Calculations on MoPt2 (No. 71) (-2% [010] uniaxial strain) with HSEsol+SOC yield an atomic volume of 14.5 A^3/atom. Experimentally, unstrained MoPt2 (Immm) has a volume of 14.77 Å³/atom (diffraction).

Calculations on Sc2Zn (No. 63) with r2SCAN yield an atomic volume of 20.5 A^3/atom.

Calculations on Nb4Ni4SiGe3 (No. 107) (-0.75% [110] uniaxial strain) with SevenNet-0 (machine-learned potential) yield an atomic volume of 14.4 A^3/atom.

Calculations on SrPbTi2SnO8 (Cm) with MACE-MPA-0 (machine-learned potential) yield an atomic volume of 14.6 A^3/atom.

With HSE06, we obtain for NbSe (No. 194) an atomic volume of 17.4 A^3/atom.

Calculations on ZnCdHg3STe4 (No. 8) with SG4 yield an atomic volume of 31.1 A^3/atom.

Calculations on ScHfAl (No. 129) with r2SCAN yield an atomic volume of 22.0 A^3/atom.

With PBEsol, we obtain for Be2SnGeAs4 (No. 82) an atomic volume of 20.7 A^3/atom.

With r2SCAN+D4, we obtain for RbKAuAs (No. 40) an atomic volume of 30.8 A^3/atom.

Calculations on Cs2MoCl4Br2 (No. 139) with PBEsol yield an atomic volume of 30.7 A^3/atom.

Calculations on TiSn3S3Se5 (No. 156) with r2SCAN+D3(BJ) yield an atomic volume of 24.1 A^3/atom.

Calculations on NbRuSi (No. 187) with r2SCAN yield an atomic volume of 14.8 A^3/atom.

With r2SCAN, we obtain for SrCa3Hg2Ge2 (No. 115) an atomic volume of 26.4 A^3/atom.

Calculations on Pd2AgSn (P4/mmm) with PBEsol yield an atomic volume of 16.5 A^3/atom.

Calculations on Sn3Ge5 (P-4m2) with r2SCAN yield an atomic volume of 27.3 A^3/atom.

With PBEsol, we obtain for L12 PdCu3 (No. 221) an atomic volume of 12.2 A^3/atom. When it is measured, the volume is 12.56 Å³/atom (diffraction).

With LDA, we obtain for SrCaAuAl (Amm2) an atomic volume of 27.2 A^3/atom.

With PBEsol, we obtain for La2Zn2Sn (No. 71) an atomic volume of 24.5 A^3/atom.

Calculations on WNbC (P-3m1) with PET-MAD-S 1.6 (machine-learned potential) yield an atomic volume of 13.2 A^3/atom.

With vdW-DF3-opt2, we obtain for Sn2SiS2Se4 (P3m1) an atomic volume of 23.5 A^3/atom.

With r2SCAN+rVV10, we obtain for AuCu6Ge (No. 187) an atomic volume of 12.7 A^3/atom.

Calculations on SrZrSe2 (No. 194) with r2SCAN yield an atomic volume of 24.6 A^3/atom.

With Stillinger-Weber (force field), we obtain for Zn2Hg2SeTe3 (No. 156) ((10-10) plane strained biaxially by -1.6%) an atomic volume of 29.1 A^3/atom.

With PET-MAD-S 1.6 (machine-learned potential), we obtain for La6As2SbBi3 (No. 12) (under 3 GPa pressure) an atomic volume of 32.0 A^3/atom.